First-principles data

When rhombohedral lead(II) titanate in R3m is calculated with GGA-PBEsol, the calculated E$_{g}$ is 2.1 eV.
We ran AM05 on tetragonal Ba$_{2}$ZrRuO$_{6}$ in P4/mmm (remark: not the ground state) and found that its density of states within about 0.2 eV of the Fermi energy is 0.486 states/eV per atom.
We ran PBE+D3(BJ) on trigonal ordered In$_{0.75}$Ga$_{0.25}$Se in P3m1 (+1.2% uniaxial strain along [1-100]) and found that its E$_{strain}$ is 0.745 meV per atom and its σ$_{uniaxial}$ (tensile > 0) is 0.701 GPa.
When rhombohedral ordered AlP$_{0.5}$As$_{0.5}$ in R$\bar{3}$m (-1% biaxial strain in the (0001) plane) is calculated with GGA-PBE, the V/N is 17 A^3/atom.
We ran RPBE on cubic MoCu$_{2}$Al in F$\bar{4}$3m and found that its calculated E$_{g}$ is 0.0 eV.
When ScIn3N4 in P3m1 is calculated with GGA-PBEsol, the V/N is 15 A^3/atom.
Experiment gives Pd (Fm-3m) a bulk modulus of 195.4 GPa (0 K, low-temperature limit). We ran AM05 on face-centered cubic palladium and found that its bulk modulus is 207 GPa.
We ran r²SCAN on CrH2 in Fm-3m (on the lattice of VH2) and found that its net magnetization is 1.1 μ_B/atom.